| Crystal | Space group | Method | Result | experimental value |
|---|---|---|---|---|
| RbAgScCl$_6$ | No. 5 | r2SCAN+rVV10 | mean Bader basin volume (Rb) 28.8 Å³; mean Bader basin volume (Ag) 17.0 Å³; mean Bader basin volume (Sc) 9.7 Å³; mean Bader basin volume (Cl) 32.9 Å³ | - |
| Sc5Ni2Al4 | Pbam | r2SCAN meta-GGA | reflectance (450 nm) 51 %; reflectance (550 nm) 54 %; reflectance (633 nm) 53 %; reflectance (650 nm) 54 % | - |
| YCuSe$_2$ | No. 113 | r2SCAN meta-GGA | volume 23.3 Å³ per atom | - |
| HoYCBr$_2$ | No. 156 | r2SCAN+rVV10 | formation energy -1.57 eV per atom | - |
| AgMgSn2Te4 | P2/m | r2SCAN+rVV10 | mean Bader charge (Ag) 0.22 e; mean Bader charge (Mg) 1.61 e; mean Bader charge (Sn) 0.75 e; mean Bader charge (Te) -0.83 e | - |
| CsCrPuCl6 | C2 | HSE06 hybrid DFT | sizes of the largest moments within atomic spheres (Pu) 4.68 μB; sizes of the largest moments within atomic spheres (Cr) 3.45 μB | - |
| C$_{12}$H$_{12}$O$_2$ | No. 14 | r2SCAN+rVV10 | computed band gap 2.79 eV | - |
| Gd$_2$ZnPo$_2$O$_6$(SO$_4$)$_2$ | No. 2 | r2SCAN meta-GGA | electron density of states mass 22 m_e; effective density of conduction states at 300 K 2.6e+21 per cm³; distance to the next conduction band of its spin 0.00 eV; hole mass 5.2 m_e; hole density of states mass 8.9 m_e; effective density of valence states at 300 K 6.6e+20 per cm³ | - |
| Fe3Pd2 | P4/mmm | r2SCAN meta-GGA | volume 13.4 Å³ per atom | - |
| Tl3Sb2AsTe6 | C2/m | r2SCAN+rVV10 shifted to the HSE06 gap | refractive index at 589 nm (at 35° from a) 5.74; refractive index at 589 nm (along b) 5.93; refractive index at 589 nm (at 53° from c) 5.80 | - |
| TlFeO3 | Pnma | r2SCAN meta-GGA | Neel temperature 531 K; mean field temperature 719 K; Curie Weiss temperature -723 K; magnon bandwidth 82 meV; fastest magnon speed 29 km/s | Néel temperature = 560 K (by magnetic measurements) |
| Ni$_8$Rh$_6$Pt | No. 2 | r2SCAN meta-GGA | nearest neighbours (Ni–Rh) 2.50 Å; nearest neighbours (Rh–Rh) 2.55 Å; nearest neighbours (Ni–Pt) 2.60 Å | - |